Calculated properties

Compound, Symmetry, Case, Functional, Remark, Result, lab value
Pb2CdS2Se, Imm2, +1.5% shear strain between [001] and [100], HSE06 hybrid DFT, -, conduction-band effective mass 0.19 mₑ, -
tetragonal mercury sulfide, P42/mnm, -, Stillinger-Weber (force field), -, energy difference ΔE with respect to the R3m phase 89.21 meV/atom, -
monoclinic TiHgCu2SeTe3, Cm, -, DFT (PBEsol), -, average volume per atom 26.6 Å^3/atom, -
tetragonal NiEuGe3, I4mm, -, BEEF-vdW, -, DOS within ~0.2 eV of EF 0.499 states/eV per atom; spin polarisation of the electronic states near the Fermi level 33.52 %; maximum local spin moment 6.534 Bohr magnetons, -
triclinic Ir2Ca5BaO12, P1, -, r2SCAN meta-GGA, -, average volume per atom 14.7 Å^3/atom, -
trigonal W3S2Se2Te2, P3m1, ordered P3m1 structure with 8% unlike-atom pairs, HSE06+D3(BJ), -, computed VBM–CBM gap 1.06 eV, -
Hg2CrAl3O8, R-3m, -, PBEsol+DMFT, -, max. long-lived d moment (PM state) 2.983 Bohr magnetons; highest instantaneous on-site magnetic moment of the d electrons 3.110 Bohr magnetons, -
triclinic C14H4S12, P-1, (001) in-plane biaxial strain of -2%, DD-r2SCANH, -, computed direct band gap 2.643 eV, -
trigonal PdCoSrO6, P-31m, -, r2SCAN meta-GGA, "doubtful: a missing or small moment may come from starting with too little spin, or none", DOS within ~0.4 eV of EF 0.620 states/eV per atom; spin polarisation of the electronic states near the Fermi level -29.74 %, -
monoclinic Ba6Se4S, C2/m, (100) in-plane biaxial strain of +2%, r2SCAN meta-GGA, -, largest S–ligand distance in the first coordination shell 3.286 Å; strain component in the direction normal to (100) -1.688 %, -
hexagonal Sn2Ta, P6422, -, r2SCAN+D3(BJ)-ATM, -, average volume per atom 20.3 Å^3/atom, Sn2Ta (Fddd): volume 22.04 Å³/atom (diffraction)
rhombohedral ZnBaC2O6, R-3m, -, HSE06 hybrid DFT, -, computed direct band gap 5.257 eV; hole effective mass mh* harmonically averaged over directions 1.745 mₑ, -